Computed values

1. Nd2GeB2O8 [Pbcn]: r2SCAN volume 11 Å³ per atom [measured: volume = 11.18 Å³/atom (293 K, diffraction)]
2. NaGaNpO5 [C2/c]: r2SCAN+U volume 14 Å³ per atom
3. Fe3Ni [R-3m]: r2SCAN volume 12 Å³ per atom
4. BiCu6O8Br [Fm-3m]: r2SCAN volume 12 Å³ per atom
5. CeAmSe3 [Cmcm]: r2SCAN+rVV10 volume 28 Å³ per atom
6. Cr3NiSb4 [P-3m1]: r2SCAN volume 20 Å³ per atom
7. Na5TlS4 [P21/m]: r2SCAN volume 24 Å³ per atom
8. Cs2PdCrS4 [Fddd]: r2SCAN+rVV10 volume 28 Å³ per atom